{"compound": "Au4Ag3Sn2", "space_group": "C2/m", "system": "(100) surface, 13.1 Å film", "method": "r2SCAN meta-GGA", "work function [eV]": 4.4}
{"compound": "MgCuZn2Se4", "space_group": "I-42m", "system": "(100) surface, 8.4 Å film", "method": "DFT (PBEsol)", "work function [eV]": 3.8}
{"compound": "BaRhTeO6", "system": "film with its surfaces parallel to the (11-20) planes, ~8 Å thick, indexed on the ordered crystal's axes", "method": "r2SCAN meta-GGA", "work function [eV]": 5.3}
{"compound": "trigonal HfTa2NbN4", "space_group": "P3m1", "system": "(11-20) surface, slab thickness = 4.5 Å", "method": "mBEEF", "work function [eV]": 4.0}
{"compound": "La3RhSe2", "system": "(001) film, about 9 Å thick (on the ordered crystal's own axes)", "method": "BEEF-vdW", "work function [eV]": 3.0}
{"compound": "Ca6Pd2Ge", "space_group": "P-62m", "system": "(10-10) surface, 6.7 Å film", "method": "HSE06 hybrid DFT", "work function [eV]": 2.6}
{"compound": "hexagonal Zr6SiSb2", "space_group": "P-62m", "system": "(10-10) surface, slab thickness = 13.0 Å", "method": "DFT (PBEsol)", "work function [eV]": 3.8}
{"compound": "tetragonal IrB", "space_group": "P4/nmm", "system": "(100) surface, slab thickness = 8.5 Å", "method": "HISS", "work function [eV]": 5.3}
{"compound": "TaSnSSe3", "system": "Bi_Se center (next to 1 Sn and 2 Ta) in a sheet, 4.17% Bi doping", "method": "r2SCAN meta-GGA", "remark": "doubtful", "work function [eV]": 5.3}
{"compound": "rhombohedral IrCo2NiGa4", "space_group": "R-3m", "system": "(10-10) surface, slab thickness = 5.9 Å", "method": "DFT (PBEsol)", "work function [eV]": 4.6}
{"compound": "tetragonal SrLa2Ag", "space_group": "P4mm", "system": "(110) surface, slab thickness = 8.0 Å", "method": "HSE03", "work function [eV]": 2.7}
{"compound": "Pd3AuSn", "system": "film with its surfaces parallel to the (001) planes, film thickness ~9 Å, plane indexed on the ordered lattice, In replacing the outermost Sn atoms", "method": "DFT (PBEsol)", "work function [eV]": 5.0}
{"compound": "RhCo", "space_group": "I41/amd", "system": "(101) surface, 13.0 Å film", "method": "r2SCAN meta-GGA", "remark": "doubtful", "work function [eV]": 4.5}
{"compound": "V4Mo", "system": "film with its surfaces parallel to the (0001) planes, film thickness ~9 Å, {111}-oriented with respect to the parent cubic axes", "method": "HSE06 hybrid DFT", "work function [eV]": 3.7}
{"compound": "tetragonal Sc3RuPt2", "space_group": "P4/mmm", "system": "(110) surface, slab thickness = 9.3 Å", "method": "r²SCAN+SOC", "work function [eV]": 3.9}
{"compound": "tetragonal Sc2PdAg", "space_group": "P4/mmm", "system": "(110) surface, slab thickness = 11.7 Å", "method": "HSE06 hybrid DFT", "work function [eV]": 3.5}
{"compound": "Pd", "space_group": "Fm-3m", "system": "(111) surface, 13.4 Å film", "method": "r²SCAN+rVV10", "work function [eV]": 5.3, "observed": "work function = 5.68 eV (single crystal, (111) face, photoelectron threshold yield in ultrahigh vacuum)"}
{"compound": "Ta3Nb3Pt2", "space_group": "R32", "system": "(10-10) surface, 8.4 Å film", "method": "r2SCAN meta-GGA", "work function [eV]": 4.1}
{"compound": "CeTiGe", "space_group": "I4/mmm", "system": "(001) surface, 7.9 Å film", "method": "DFT (PBEsol)", "work function [eV]": 2.5}
{"compound": "tetragonal La4PdAg3", "space_group": "P4/mmm", "system": "(110) surface, slab thickness = 7.9 Å", "method": "r2SCAN meta-GGA", "work function [eV]": 2.9}
{"compound": "tetragonal SrFeB", "space_group": "P4/nmm", "system": "(100) surface, slab thickness = 5.5 Å", "method": "HSE06 hybrid DFT", "remark": "doubtful", "work function [eV]": 3.0}
{"compound": "BaRu2As2", "system": "film with its surfaces parallel to the (101) planes, film thickness ~8 Å, plane indexed on the ordered lattice, Bi replacing the outermost As atoms", "method": "r2SCAN meta-GGA", "work function [eV]": 4.2}
{"compound": "Cu2Sb2Se5", "system": "two-dimensional crystal", "method": "r²SCAN+SOC", "work function [eV]": 5.6}
{"compound": "orthorhombic ZrSnSe4", "space_group": "Pmn2_1", "system": "two-dimensional crystal, 1-layer-thick film", "method": "optB88-vdW", "work function [eV]": 6.1}